DFT results

Within DD-r2SCANH with spin-orbit coupling, orthorhombic Li₂O₆TeTi (No. 34) is found to have a calculated band gap of 5.22 eV. As measured, it has a band gap of 3.67 eV.

Within evGW0, La2GaAlO6 (R-3) is found to have a calculated band gap of 7.31 eV.

Within DFT-HSE06, monoclinic Bi₂K₃O₁₂V₃ (No. 15) is found to have a calculated band gap of 4.15 eV.

Hf12O23 (P1) was studied in DFT-r2SCAN, where its calculated band gap equals 1.86 eV.